InTiSBr5 (P2_1) by r2SCAN+rVV10 => volume 28.6 Å³ per atom
Li3AgCl4 (P-43m) by DFT-r2SCAN => volume 22.0 Å³ per atom
CsPd5Pb3 (P4/mmm) by DFT-r2SCAN => volume 24.2 Å³ per atom
ThAl2Si2 (P4/mmm) by DFT-r2SCAN => volume 18.5 Å³ per atom
NdRuSi (P4/nmm) by DFT-r2SCAN => volume 20.6 Å³ per atom; vs expt.: volume = 19.98 Å³/atom (diffraction)
HfNi6Sb (Fm-3m) by DFT-r2SCAN => volume 12.5 Å³ per atom
lithium oxychloride (Li3OCl) (Pm-3m) by optB86b-vdW => volume 11.5 Å³ per atom
Sb(PO4)F2 (P4/n) by DFT-r2SCAN => volume 16.4 Å³ per atom
LiPbF3 (Pm-3m) by DFT-r2SCAN => volume 11.6 Å³ per atom
Rb2Zn3S4 (Ibam) by DFT-r2SCAN => volume 24.0 Å³ per atom
Hf2N2Po (Immm) by r2SCAN+rVV10 => volume 19.6 Å³ per atom
La2Th5Si12 (P6/mmm) by r2SCAN+rVV10 => volume 21.9 Å³ per atom
GaSbO4 (P21212) by r2SCAN+rVV10 => volume 10.5 Å³ per atom
trisodium phosphate (Na3PO4) (I-42m) by DFT-r2SCAN => volume 12.7 Å³ per atom
Li2PdCl6 (P-1) by r2SCAN+rVV10 => volume 21.2 Å³ per atom
NaThPb4 (P4/mmm) by r2SCAN+rVV10 => volume 28.3 Å³ per atom
Cs3LuAs2 (Immm) by r2SCAN+rVV10 => volume 49.8 Å³ per atom
B2 MgPd by DFT-PBE => volume 16.2 Å³ per atom; vs expt.: volume = 15.19 Å³/atom (diffraction)
CALYO (CaYAlO4) (I4mm) by DFT-r2SCAN => volume 11.2 Å³ per atom
BaYS2 (Fd-3m) by DFT-r2SCAN => volume 26.0 Å³ per atom
sodium fluoride (NaF) (P6_3/mmc) by DFT-r2SCAN => volume 12.2 Å³ per atom; vs expt.: NaF (Fm-3m): volume = 12.49 Å³/atom (341 K, diffraction)
ZrOSe (P4/nmm) by DFT-r2SCAN => volume 15.0 Å³ per atom
BiSb3Se6 (Pmn2_1) by r2SCAN+rVV10 => volume 27.9 Å³ per atom
SrCaO2 (R-3m) by DFT-r2SCAN => volume 15.4 Å³ per atom